DFT results

HfZrB4 (space group #47) by r2SCAN meta-GGA → cell volume per atom 10 Å³ per atom
Mn4Fe2Ga3 (space group #164) by r2SCAN meta-GGA → cell volume per atom 14 Å³ per atom
Y3Mg2Os (space group Cmmm) by r2SCAN meta-GGA → cell volume per atom 25 Å³ per atom
LiScBr4 (space group #13) by r2SCAN+rVV10 → cell volume per atom 27 Å³ per atom
Mo3Mn3C (space group #227) by r2SCAN meta-GGA → cell volume per atom 13 Å³ per atom
SmFe2Co2B (space group #35) by r2SCAN meta-GGA → cell volume per atom 13 Å³ per atom
SrCa4Au2O8 (space group #139) by r2SCAN meta-GGA → cell volume per atom 14 Å³ per atom
Ru2P (space group #62), spin polarization neglected by r2SCAN meta-GGA → cell volume per atom 13 Å³ per atom; vs observed: Ru2P (Pnma): volume = 13.09 Å³/atom (diffraction)
Mg2ZrSn (space group #129) by r2SCAN meta-GGA → cell volume per atom 23 Å³ per atom
Ni2AlSi3 (space group #115) by r2SCAN meta-GGA → cell volume per atom 13 Å³ per atom
Ti3C2Sb (space group #194) by r2SCAN meta-GGA → cell volume per atom 13 Å³ per atom
Mg2SiO4 (space group Fd-3m) by r2SCAN meta-GGA → cell volume per atom 9 Å³ per atom; vs observed: volume = 9.36 Å³/atom (diffraction)